First-principles data

formula  space group  system  experimental value  method  calculated band gap [eV]
NaAsS2  Pm  -  NaAsS2 (P21/c): band gap 2.23 eV  B1WC  1.07
La3O4I  #123  -  -  SG4  2.87
HfTaMo2C4  Cmmm  -  -  HSE06  0.00
Sn5SSe3Te  #160  -1.5% uniaxial strain parallel to [0001]  -  LDA  0.00